Computed values

formula; space group; system; experiment; functional; remark; calculated electronic band gap [eV]
orthorhombic Bi₄Ba₅; Cmce; 1 GPa; -; DFT-HSE06; -; 0.5
trigonal NbTaSrBa₃O₉; P3m1; (0001)-plane biaxial strain: +3%, cell clamped out of plane; -; GW (G0W0@HSE06); -; 5.2
trigonal GaCo₃Fe₂; P3̄m1; +3% (0001) biaxial strain; -; PBEsol+DMFT; -; 0.0
monoclinic PtHfSr₂O₆; C2/m; 20 GPa; -; DFT-HSE06; -; 3.8
hexagonal Ga₄SiC₄; P6₃mc; -; -; DFT-HSE06; -; 1.7
CoPdNi4; C2/m; +3% uniaxial strain along [100]; -; DFT-HSE06; -; 0.0
orthorhombic InCd₂Ag₃Ba₃Ge₆; F222; under +3.38% shear between [010] and [100]; -; DFT-r2SCAN; -; 0.0
trigonal WHfSi₂C₄; P3m1; ordered P3m1 structure with 20% unlike-atom pairs; -; vdW-DF2; -; 0.0
trigonal ordered Hg₀.₃₇₅Mg₀.₆₂₅S₀.₈₇₅Se₀.₁₂₅; P3m1; (0001)-plane biaxial strain: +2%, cell clamped out of plane; -; DFT-r2SCAN; -; 0.9
monoclinic MnBa₂B₂O₆; C2/m; (110)-layered antiferromagnetic order; -; r2SCAN+SOC; -; 3.5
β-As₂Te₃; R3̄m; -; As2Te3 (monoclinic, C2/m): band gap = 1.0 eV (0 K); r2SCAN+D3(BJ); -; 0.3
monoclinic C₂H₂Cl₄; P2₁/c; 0.5 GPa; -; MN12-SX; -; 6.7
TaCoIrAl5; P2; Pmm2 order; -; DFT-r2SCAN; -; 0.0
trigonal Bi₂ZnAuLa; P3m1; -; -; SCAN; -; 0.0
Sr8Sn3GeP8; P1; -; -; r2SCANh; -; 1.1
Ru2MoNiAl4; P4mm; -; -; DFT-HSE06; -; 0.0
RhCo3Ag2; Amm2; -; -; HISS; -; 0.0
hexagonal ordered Cd₀.₅Zn₀.₅S₀.₅Se₀.₅; P6₃mc; -; Cd0.5Zn0.5S0.5Se0.5 (wurtzite, P63mc): band gap = 2.43 eV (film, 300 K, optical transmission); DFT-PBEsol; -; 1.1
LiPd2In; Fm-3m; -; -; PBEsol+DMFT; -; 0.0
trigonal Sn₃TiS₅Te₃; P3m1; -; -; HSE06+D3(BJ); -; 0.0
WRhCoCu; F-43m; -; -; r2SCAN-L; -; 0.0
orthorhombic Cs₂SeS₂; Cmc2₁; uniaxial strain ∥ [001]: -3%, transverse dimensions constant; -; M06-2X; -; 4.5
orthorhombic Al₂Se₃; Pna2₁; 1.5 GPa; Al2Se3 (defect wurtzite, P63mc) at ambient pressure: band gap = 3.1 eV (300 K); GW (G0W0@r2SCAN); -; 2.0
rhombohedral Cu₃Ag₂; R3̄m; with the lattice vectors of Rh₂Cu₃; -; HSEsol; -; 0.0
monoclinic C₆H₁₄N₈NiO₂; P2₁/c; -; -; DFT (LDA); -; 1.1
monoclinic C₇H₄F₂Se; P2₁/m; 1 GPa; -; HSE06+D3; -; 1.8
Fe2Ni; Cmcm; -; -; DFT-HSE06; -; 0.0
monoclinic ordered GeSe₀.₂₅Te₀.₇₅; Cm; (001)-plane biaxial strain: -3.6%, cell clamped out of plane; -; DFT-PBEsol; doubtful: the gap is so narrow that the bands may be crossed or inverted; 0.1
orthorhombic Ni₄PdCo₂Pt; Pmmm; uniaxial strain ε = -1% along [100]; -; PBEsol+DMFT; -; 0.0
GeGa₂Se₄; -; 2D slab; -; rev-vdW-DF2; -; 0.0
cubic CTe₂; Pa3̄; 2 GPa; -; DFT-HSE06; -; 1.3
monoclinic MgSiN₂; Cm; -; MgSiN2 (Pna21): band gap = 5.6 eV (X-ray emission and absorption); GW (G0W0@HSE06); -; 4.4